First-principles data

cubic lanthanum aluminium oxide, -1.5% equibiaxial strain in (001) | HSE06@PBE | calculated smallest direct gap 5.134 eV [experiment: unstrained LaAlO3 (rhombohedral perovskite, R-3c): band gap 5.5 eV (single crystal, 300 K, VUV optical absorption)]
TiZr₃O₈ [Amm2], at 4 GPa | HSEsol | calculated smallest direct gap 4.440 eV
AgSi₃ [P6₃/mmc] | MACE-MPA-0 (machine-learned potential) | volume 16.3 Å³/atom
ScAlCO [P63mc] | MACE-MPA-0 (machine-learned potential) | formation energy -1.81 eV/atom
NiAl [P-6m2] | PET-OMat-S (machine-learned potential) | lowest optical phonon at the zone centre (negative if imaginary) 226.3 cm⁻¹
PdCo₂Fe₃ [P3̄m1] | DFT-PBE | calculated band gap 0.00 eV
silver tantalate (AgTaO₃) [Pm3̄m] | PW91 | volume 12.6 Å³/atom [experiment: AgTaO3 (R3c): volume 12.10 Å³/atom (diffraction)]
AlCo₂LiO₄ [C2/m] | rigid-ion Morse (force field) (remark: without LO-TO splitting) | highest zone-center phonon 756 cm-1